First-principles data

crystal & symmetry & method & remark & result & expt. \\
\hline
TlK4CuO2S & P4/mmm & HISS+SOC & - & elastic Debye temperature 207.3 K & - \\
Al2InPSb2 & Imm2 & r2SCAN & - & theoretical band gap 1.23 eV & - \\
Al2GaN2P & P3m1 & HSE06 & doubtful: it includes the strain energy of another functional's geometry & energy of formation -0.79 eV per atom & - \\
CuSn & P6/mmm & PET-OMat-S (machine-learned potential) & - & volume 19.7 Å³ per atom & CuSn (P63/mmc): volume 19.33 Å³/atom (diffraction) \\
AlIr2VY & I-4m2 & BEEF-vdW & - & volume 18.1 Å³ per atom & - \\
Rb4AuI2Cl & P2/m & r2SCAN & doubtful & mean electron mass 0.92 electron masses & - \\
layered LiMoO2 & R-3m & HSE06 & - & volume 8.8 Å³ per atom & - \\
AlI4LiNa2 & I4/mmm & PET-OMat-S (machine-learned potential) & - & lowest optical phonon at the zone centre (negative if imaginary) -93.18 cm⁻¹ & - \\